Formula & Space group & System & Theory & Result & measured \\
\hline
Ta3NbO10 & Pmm2 & +0.5% biaxial strain in the (001) plane & PBE & distance from Ta to its farthest first-shell neighbor 2.424 Å; strain perpendicular to the (001) plane -0.308 % & - \\
rhombohedral CrBr$_3$ & - & (0001) biaxial strain, ε = -0.5% & vdW-DF-C09 & calculated E$_g$ 1.3 eV & unstrained CrBr3 (R-3): optical gap = 1.68 eV (4.2 K, optical absorption) \\